Computed values

| Compound | Space group | experiment | Theory | Remark | Result |
|---|---|---|---|---|---|
| Ge2Ru3O10 | Cmmm | - | DFT (r2SCAN) | - | largest atomic magnetic moment 0.86 μB; net magnetization 0.00 T; magnitude of the spin polarisation P at the Fermi energy 15 % |
| Fe2O3 | Cmc21 | Fe2O3 (α, corundum, R-3c): ordered moment 5 μB (for Fe, approximate, neutron diffraction); Fe2O3 (γ, Fd-3m): saturation magnetisation 0.5 T (powder, acicular recording particles, rounded value) | r2SCAN+U | - | largest atomic magnetic moment 3.63 μB; net magnetization 0.00 T; lowest energy among non-FM spin configurations, referenced to FM -334 meV per magnetic atom |
| rhombohedral KMoO2 | R-3m | - | r2SCANh | - | largest atomic magnetic moment 1.65 μB; net magnetization 0.00 T |
| rhombohedral LaFeO3 | R-3c | LaFeO3 (orthoferrite (perovskite), Pnma): saturation magnetisation 0.00829 T (298 K, weak net moment of canted antiferromagnet); LaFeO3 (orthorhombic perovskite, Pnma): ordered moment 4.6 μB (for Fe) | r2SCAN+U | - | largest atomic magnetic moment 3.92 μB; net magnetization 0.00 T; lowest energy among non-FM spin configurations, referenced to FM -252 meV per magnetic atom |
| hexagonal CeSi2 | P6/mmm | - | DFT (r2SCAN) | - | largest atomic magnetic moment 0.72 μB; net magnetization 0.00 T; magnitude of the spin polarisation P at the Fermi energy 0.00 %; lowest energy among non-FM spin configurations, referenced to FM -22 meV per magnetic atom |
| orthorhombic MnTi2O6 | Cmmm | - | DFT (r2SCAN) | - | largest atomic magnetic moment 2.49 μB; net magnetization 0.00 T; lowest energy among non-FM spin configurations, referenced to FM -16 meV per magnetic atom |
| monoclinic Mg24Zn4CrV3O32 | C2/m | - | r2SCAN+U | - | largest atomic magnetic moment 3.12 μB; net magnetization 0.00 T; lowest energy among non-FM spin configurations, referenced to FM -52 meV per magnetic atom |
| monoclinic Mo7Si16AsO48 | P2 | - | r2SCAN+U | the magnetic order is undecided | largest atomic magnetic moment 1.70 μB; net magnetization 0.04 T; lowest energy among non-FM spin configurations, referenced to FM -15 meV per magnetic atom |
| trigonal In5Os(BO3)6 | P-3 | - | DFT (r2SCAN) | the magnetic order is undecided | largest atomic magnetic moment 0.57 μB; net magnetization 0.04 T; lowest energy among non-FM spin configurations, referenced to FM 0.0 meV per magnetic atom |
| KMnO2 | Cmcm | - | DFT-PBEsol | - | largest atomic magnetic moment 2.67 μB; net magnetization 0.00 T; lowest energy among non-FM spin configurations, referenced to FM -240 meV per magnetic atom |
| hexagonal Co5GaSb2 | P63mc | - | DFT (r2SCAN) | - | largest atomic magnetic moment 2.18 μB; net magnetization 0.50 T; magnitude of the spin polarisation P at the Fermi energy 9 %; lowest energy among non-FM spin configurations, referenced to FM 188 meV per magnetic atom |
| hexagonal ZrVC2 | P63/mmc | - | DFT (r2SCAN) | - | largest atomic magnetic moment 0.50 μB; net magnetization 0.18 T; magnitude of the spin polarisation P at the Fermi energy 5 %; lowest energy among non-FM spin configurations, referenced to FM 15 meV per magnetic atom |
| Ag16Cd7Mn2Sn7Te24S6I2 | Cm | - | DFT (r2SCAN) | - | largest atomic magnetic moment 4.39 μB; net magnetization 0.00 T; lowest energy among non-FM spin configurations, referenced to FM -1 meV per magnetic atom |
| MnGe2O6 | P42/mnm | - | r2SCAN+U+rVV10 | - | largest atomic magnetic moment 2.59 μB; net magnetization 0.42 T; lowest energy among non-FM spin configurations, referenced to FM 1 meV per magnetic atom |
| monoclinic HgMnTe3O12 | P2/c | - | r2SCAN+U | the magnetic order is undecided | largest atomic magnetic moment 2.59 μB; net magnetization 0.15 T; lowest energy among non-FM spin configurations, referenced to FM 0.0 meV per magnetic atom |
| monoclinic Nb4VS4 | C2/m | - | DFT (r2SCAN) | - | largest atomic magnetic moment 1.61 μB; net magnetization 0.00 T; magnitude of the spin polarisation P at the Fermi energy 0.00 %; lowest energy among non-FM spin configurations, referenced to FM -102 meV per magnetic atom |
| hexagonal MgCrN2 | P63/mmc | - | DFT (r2SCAN) | - | largest atomic magnetic moment 0.94 μB; net magnetization 0.00 T; lowest energy among non-FM spin configurations, referenced to FM -33 meV per magnetic atom |
| monoclinic Y16MnGa15O48 | Pm | - | r2SCANh | the magnetic order is undecided | largest atomic magnetic moment 3.24 μB; net magnetization 0.05 T |
| Ti4O5 | I4/m | - | r2SCAN+U | - | largest atomic magnetic moment 0.88 μB; net magnetization 0.00 T; lowest energy among non-FM spin configurations, referenced to FM -221 meV per magnetic atom |
| tetragonal Sr2MnO3I | P4/nmm | - | r2SCAN+rVV10 | the magnetic order is undecided | largest atomic magnetic moment 3.26 μB; net magnetization 0.37 T; magnitude of the spin polarisation P at the Fermi energy 100 %; lowest energy among non-FM spin configurations, referenced to FM 0.0 meV per magnetic atom |
| NbFeSn | P-62m | - | DFT (r2SCAN) | the magnetic order is undecided | largest atomic magnetic moment 2.51 μB; net magnetization 0.10 T; magnitude of the spin polarisation P at the Fermi energy 34 %; lowest energy among non-FM spin configurations, referenced to FM -111 meV per magnetic atom |
| cubic CrBe31C16 | I-43m | - | DFT (r2SCAN) | the magnetic order is undecided | largest atomic magnetic moment 2.45 μB; net magnetization 0.14 T; magnitude of the spin polarisation P at the Fermi energy 100 % |
| cubic Ni3Ga2GeO8 | P213 | - | r2SCAN+U | the magnetic order is undecided | largest atomic magnetic moment 1.68 μB; net magnetization 0.00 T; lowest energy among non-FM spin configurations, referenced to FM -2 meV per magnetic atom |
| rhombohedral Ba2La12PdTe13 | R-3 | - | r2SCAN+rVV10 | the magnetic order is undecided | largest atomic magnetic moment 0.06 μB; net magnetization 0.01 T; magnitude of the spin polarisation P at the Fermi energy 7 % |